First-principles data

| formula | space group | case | method | remark | result | lab value |
|---|---|---|---|---|---|---|
| L10 CoPt | P4/mmm | - | DFT (LDA) | - | density of states within about 0.2 eV of the Fermi level 1.131 states/eV per atom; mean Fermi velocity 3.979 10⁵ m/s; spin polarisation near the Fermi level -50.76 %; largest spin moment on one atom 1.709 μB | ordered moment 1.7 μB (for Co, on a powder) |
| C12H8O4S4 | C2221 | (001) in-plane biaxial strain of +2.4% | sX-LDA | - | theoretical smallest direct gap 2.123 eV | - |
| M-type lutetium tantalate | C2/c | (001) in-plane biaxial strain of -0.5% | SOGGA11 | - | theoretical smallest direct gap 4.466 eV | - |
| SnAgCa4N2 | Amm2 | +2.4% [001] uniaxial strain | DFT-PBEsol | - | volume 21 Å³/atom | - |
| NiCo8 | I4/mmm | - | DFT-r2SCAN | - | elastic constant C13 172.5 GPa; elastic constant C33 285.4 GPa; elastic constant C44 155.0 GPa; largest spin moment on one atom 1.934 μB; Poisson's ratio (Hill average) 0.287; longitudinal speed of sound in a polycrystal 6.152 km/s | - |
| C15H7Cl2N4O2 | P21/c | at 2 GPa | PET-MAD-S 1.6+D3(BJ) (machine-learned potential) | - | lowest optical phonon at the zone centre (negative if imaginary) 29.04 cm⁻¹ | - |
| ZnRu3Ta8 | P4/mmm | - | MACE-MPA-0 (machine-learned potential) | - | shear modulus (Hill average) 59.62 GPa; Young's modulus (Hill average) 164.6 GPa; elastic constant C11 301.8 GPa; elastic constant C12 214.6 GPa; elastic constant C13 198.0 GPa; elastic constant C33 255.4 GPa | - |
| W3NbSe7Te | P3m1 | - | DFT-r2SCAN | - | density of states within about 0.4 eV of the Fermi level 0.250 states/eV per atom | - |
| ruthenium | - | - | BLYP | - | volume 14 Å³/atom | volume 13.55 Å³/atom (diffraction) |
| Sc2SiS | R-3m | - | DFT-r2SCAN | - | lattice constant a 3.753 Å; lattice constant c 18.96 Å; density 3.231 g/cm³; mean distance to the nearest neighbour 2.680 Å | - |
| Hf3TaN | Pm-3m | - | r²SCAN+rVV10 | - | energy of formation -0.8 eV/atom | - |
| Mn2Rh5Cu | I4/mmm | - | DFT-PBEsol | not the ground state | net moment 0.0 μB/atom | - |
| CdTeSe2 | C2/m | - | optB88-vdW | without LO-TO splitting | top optical phonon 189 cm-1 | - |
| Fe9Y2La | R-3m | - | SevenNet-l3i5 (machine-learned potential) | - | volume 16 Å³/atom | - |
| CSe2 | Pa-3 | at 3 GPa | DFT-HSE06 | doubtful | mean electron mass 1.25 m_e | - |
| Ca2BaNP | P4/mmm | - | DFT-r2SCAN | - | energy of formation -1.0 eV/atom | - |
| Ru4WTa5 | P4/mmm | - | DFT (LDA) | - | theoretical band gap 0.0 eV | - |
| Pd9CoSn2 | P4/mmm | - | DFT-r2SCAN | - | density of states within about 0.4 eV of the Fermi level 0.775 states/eV per atom; spin polarisation near the Fermi level -37.47 %; largest spin moment on one atom 2.397 μB | - |
| Au2BeSiTe4 | I-42m | - | DFT-HSE06 | doubtful | theoretical smallest direct gap 0.299 eV | - |
| HfSe | P63/mmc | - | DFT (LDA) | - | energy of formation -1.2 eV/atom | - |
| AgIr | Pm-3m | - | DFT-PBEsol | - | density of states within about 0.2 eV of the Fermi level 1.678 states/eV per atom; mean Fermi velocity 3.431 10⁵ m/s | - |
| Ru8Ge | I4/mmm | - | PET-OMat-S (machine-learned potential) | - | energy of formation 0.1 eV/atom | - |
| TlY2RbSe4 | P-6m2 | (11-20) in-plane biaxial strain of +1% | MACE-MPA-0 (machine-learned potential) | - | energy relative to the unstrained cell 1.358 meV/atom; mean in-plane stress, positive in tension 0.702 GPa | - |
| Li2IrBr2Cl4 | P-1 | +2% biaxial strain in the (001) plane | r²SCAN-L | - | density of states within about 0.2 eV of the Fermi level 0.814 states/eV per atom | - |